{"compound": "monoclinic Pd8GeSi3", "space_group": "Pm, No. 6", "method": "PW91", "N(E) within ~0.4 eV of EF [states/eV per atom]": 0.204}
{"compound": "low cristobalite (silicon(IV) oxide)", "method": "PBE0", "calculated electronic band gap [eV]": 8.09, "experiment": "SiO2 (amorphous, fused silica): band gap 9.0 eV (298 K)"}
{"compound": "trigonal TaNb2C3", "space_group": "P-3m1, No. 164", "method": "DFT-PBE", "volumetric mass density [g/cm³]": 9.906, "average nearest-neighbour interatomic distance [Å]": 2.234, "a [Å]": 3.168, "c-axis lattice parameter [Å]": 7.768, "average of the 6 shortest interatomic distances from the C site [Å]": 2.241}
{"compound": "rutile tin(IV) oxide", "system": "(001) in-plane biaxial strain of +3%", "method": "GW (G0W0@PBEsol)", "calculated Eg (direct) [eV]": 1.718, "experiment": "unstrained SnO2 (rutile, P42/mnm): band gap 3.8 eV (powder, UV-vis-NIR diffuse reflectance)"}